First-principles data

[GFN1-xTB (tight binding)] Al4P2AsSb in Pmm2: bulk elastic modulus = 70 GPa
[HSE03] monoclinic Ag1 La2 O1 P2 in C2/m: computed band gap = 0.44 eV
[PET-MAD-S 1.6 (machine-learned potential)] orthorhombic Cu2GeSe3 in Imm2: κl,avg (300 K) = 5.078 W/(m·K), directionally averaged lattice thermal conductivity at 300 K without isotope scattering = 5.132 W/(m·K); vs observed: thermal conductivity = 2.4 W/(m K) (polycrystal, 298 K)
[DFT (PBEsol)] trigonal Au2 Ge2 Sc1 Y1 in P3m1, +1.6% biaxial strain parallel to (0001): strain energy = 7.527 meV/atom, average in-plane stress (σxx + σyy)/2 (tensile > 0) = 3.836 GPa
[DFT-LDA] YZnPO in P4/nmm (remark: doubtful: it includes the strain energy of another functional's geometry): E_f = -2.03 eV/atom
[DFT (PBEsol)] tetragonal Ba1 Sr2 Y1 in P4/mmm: bulk elastic modulus = 15 GPa
[HSE06 hybrid DFT] triclinic Cl5 F1 Ga1 Tl1 in P1: computed band gap = 2.14 eV
[r2SCAN meta-GGA] hexagonal Ni₂Ge (dinickel germanide) in P6₃/mmc, +1% biaxial strain parallel to (11-20): lowest zone-center optical phonon frequency (negative if imaginary) = 95.55 cm-1
[MN15-L] hexagonal Ag1 Cs1 Te1 in P-6m2: hole effective mass (harmonic mean over directions) = 0.266 m0
[HSE06 hybrid DFT] tetragonal Hg2 Te3 Zn1 in I-4m2: computed smallest valence-to-conduction band gap at the same k-point = 0.546 eV
[HSE06 hybrid DFT] monoclinic Ni1 Y1 in P2₁/m (remark: doubtful: it relaxed to a cell whose proportions differ from the given one's by over 8%): computed band gap = 0.00 eV
[DFT (PBEsol)] orthorhombic Al2 Ga1 P3 in Imm2, at a pressure of 2 GPa: mean atomic volume = 19.9 Å3/atom
[BLYP] Mg4AgCu in I422: E_f = -0.19 eV/atom
[SevenNet-0 (machine-learned potential)] trigonal Ir2 O6 Sr1 in P-31m, +5.4% shear deformation between [11-20] and [1-100] (remark: without LO-TO splitting): ω_max(Γ) = 560 cm-1
[DFT-LDA] rhombohedral F3 Li1 Sn1 in R3m: mean atomic volume = 12.2 Å3/atom
[r²SCAN+SOC] Al5N2P3 in R3m: E_f = -0.74 eV/atom
[rMGGAC] orthorhombic Al₂O₃ (aluminum oxide) in Cmc2₁: computed smallest valence-to-conduction band gap at the same k-point = 5.340 eV; vs observed: Al2O3 (sapphire, R-3c): band gap = 9.25 eV
[AM05] rhombohedral Ce1 Na1 S2 in R-3m: maximum atom-resolved spin moment = 0.917 μ_B
[GFN1-xTB (tight binding)] tetragonal Al4 As4 Ga1 N1 in I-4 (remark: without LO-TO splitting): ω_max(Γ) = 467 cm-1
[rSCAN] cubic In1 Nb1 Ru2 in Fm-3m, in the HfRu₂In lattice: mean density of states in a window of roughly ±0.2 eV centred on EF = 0.127 states/eV per atom
[DFT-LDA] cubic Au1 Cl3 Na4 in Pm-3m (remark: doubtful): hole effective mass (harmonic mean over directions) = 1.412 m0
[r²SCANh] orthorhombic Cs2 Pd1 S2 in Immm: computed band gap = 2.02 eV
[r2SCAN meta-GGA] Nb3Ti3Ge2Si in P-62m (remark: doubtful): basal-plane resistivity due to electron-phonon scattering at 300 K = 104.6 uOhm cm, c-axis electron-phonon resistivity at 300 K = 180.3 uOhm cm, λ = 0.441, electron mean free path (EMFP) at 300 K = 2.459 nm
[TM] La2LuSnN in P4/mmm (remark: doubtful: the cell isn't fully relaxed): mean density of states in a window of roughly ±0.2 eV centred on EF = 0.801 states/eV per atom
[DFT (PBEsol)] triclinic Mn1 S4 V2 in P-1 (remark: not the ground state): mean density of states in a window of roughly ±0.4 eV centred on EF = 0.757 states/eV per atom
[sX-LDA] monoclinic Ag4 Cd2 S1 Se7 Si2 in Pm (remark: doubtful: it includes the strain energy of another functional's geometry): mixing energy relative to Ag₂CdSiS₄ and Ag₂CdSiSe₄ in the Pmn21 structure = -0.928 meV/atom
[DFT (PBEsol)] TaW4Nb in P-3m1: E_f = -0.08 eV/atom
[optB88-vdW] hexagonal Ge1 Sn1 Sr2 Zn2 in P-6m2: mean density of states in a window of roughly ±0.2 eV centred on EF = 0.220 states/eV per atom
[LAK] TiMo2TaSi4 in Pmm2, +1.5% uniaxial strain along [010]: mean density of states in a window of roughly ±0.2 eV centred on EF = 0.417 states/eV per atom
[MACE-MPA-0+D3(BJ) (machine-learned potential)] BeO in P42/mnm, +4.5% uniaxial strain along [100]: mean atomic volume = 7.2 Å3/atom; vs observed: unstrained BeO (P42/mnm): volume = 6.97 Å³/atom (diffraction)
[optB86b-vdW] tetragonal Ir1 Ni2 Y3 in P4/mmm (remark: doubtful): mean density of states in a window of roughly ±0.2 eV centred on EF = 0.599 states/eV per atom
[TM] tetragonal Al1 As2 B1 in P-4m2, -1% biaxial strain parallel to (001): strain energy = 2.016 meV/atom, average in-plane stress (σxx + σyy)/2 (tensile > 0) = -1.821 GPa